compound  symmetry  case  theory  volume [Å³/atom]  observed
bcc tantalum  -  -  RPBE  18.6  volume = 18.06 Å³/atom (diffraction)
WO3  P4/nmm  +0.8% biaxial strain in the (001) plane  PET-MAD-S 1.6 (machine-learned potential)  14.0  unstrained WO3 (P4/nmm): volume = 13.83 Å³/atom (diffraction)
rhombohedral lead zirconate  R3m  -  LDA  14.2  PbZrO3 (Pbam): volume = 14.25 Å³/atom (300 K, diffraction)
InAuBaAs2  P3m1  -1.5% axial strain in the [0001] direction  MACE-MPA-0 (machine-learned potential)  28.3  -
Si6C5Ge  P31m  -  LDA  11.6  -
Zn5CdO6  Cm  -  BLYP  13.5  -
PdFe3Li3O8  R-3m  +1.6% biaxial strain parallel to (0001)  PBEsol  10.0  -
ordered Ge1.5Si1.5N4  P31c  -  PET-OMAD-S (machine-learned potential)  11.4  -